First-principles data

SnClI in Pnma, +0.5% uniaxial strain along [010] / r2SCAN+rVV10 / V/N: 32 Å^3/atom
CrV2CN2 in Fmmm, -0.5% biaxial strain in the (001) plane / DFT-PBEsol / V/N: 8 Å^3/atom
monoclinic C5H4F2OS2 in C2/c, monoclinic / rVV10 / V/N: 13 Å^3/atom
tetragonal Cd5S2Se3 in I4/mmm, tetragonal, -3.6% uniaxial strain along [001] / DFT-PBEsol / V/N: 21 Å^3/atom
hexagonal InN in P-6m2, hexagonal / DFT-PBEsol / V/N: 13 Å^3/atom [experimental value: InN (P63mc): volume 15.39 Å³/atom (diffraction)]
cubic AgZrF6 in Fm-3m, cubic / DFT-r2SCAN (remark: doubtful) / V/N: 19 Å^3/atom
orthorhombic SnSi4C3Ge2 in Imm2, orthorhombic, +0.5% biaxial strain in the (100) plane / r2SCAN+rVV10 / V/N: 16 Å^3/atom
tetragonal Co5Fe4 in I4/mmm, tetragonal / GAM / V/N: 12 Å^3/atom
β-Li3TaO4 in C2/c, -2% uniaxial strain along [100] / DFT-PBEsol / V/N: 9 Å^3/atom [experimental value: unstrained Li3TaO4 (C2/c): volume 9.43 Å³/atom (293 K, diffraction)]
rhombohedral TlSiP in R3m, rhombohedral / SCAN / V/N: 24 Å^3/atom
triclinic Ni8Pt2FeMn5 in P-1, triclinic, -1% biaxial strain in the (001) plane / DFT-PBEsol / V/N: 12 Å^3/atom
rhombohedral W2NiLa2Sr2O12 in R-3m, rhombohedral / PET-OMat-S (machine-learned potential) / V/N: 13 Å^3/atom